Calculated properties

PBEsol predicts that Ti2Zn2NiCuAl2 in P-4m2 has a bulk resistivity at room temperature of 48 micro-ohm cm. PBEsol predicts that TiRu2AgAl2 in Cmmm has a bulk resistivity at room temperature of 20 micro-ohm cm. PBEsol predicts that PtAgCuAl3 in Pmm2 has a bulk resistivity at room temperature of 10 micro-ohm cm. r²SCAN predicts that Ti4GaGeN2 in P-6m2 has a bulk resistivity at room temperature of 25 micro-ohm cm. r²SCAN gives YCoIn5 in P4/mmm a bulk resistivity at room temperature of 14 micro-ohm cm. r²SCAN gives LaCoGe3 in I4mm a bulk resistivity at room temperature of 26 micro-ohm cm. r²SCAN gives Pt2CuAl4 in P4/mmm a bulk resistivity at room temperature of 9 micro-ohm cm. r²SCAN predicts that Hf4RhZn in P4/mmm has a bulk resistivity at room temperature of 25 micro-ohm cm. PBEsol predicts that La2NiZnSi2 in Pmm2 (remark: doubtful: it relaxed to a cell whose proportions differ from the given one's by over 8%) has a bulk resistivity at room temperature of 92 micro-ohm cm. PBEsol gives WTa2Ru5 in Fmm2 a bulk resistivity at room temperature of 53 micro-ohm cm. PBEsol gives Ag2Cu3 in R-3m a bulk resistivity at room temperature of 4 micro-ohm cm. PBEsol predicts that tantalum arsenide (TaAs) in Immm has a bulk resistivity at room temperature of 31 micro-ohm cm. In experiments on TaAs (I41md), the resistivity is 35 μΩ cm (single crystal, 300 K). PBEsol predicts that TaCuPtPd in I-4m2 has a bulk resistivity at room temperature of 56 micro-ohm cm. r²SCAN predicts that Cd2InN in R-3m (constrained to the Mg2InN lattice) has a bulk resistivity at room temperature of 39 micro-ohm cm. PBEsol gives Sc2ZrMg in Pmmm a bulk resistivity at room temperature of 79 micro-ohm cm. PBEsol predicts that Nb6WAl in Pm-3 has a bulk resistivity at room temperature of 44 micro-ohm cm.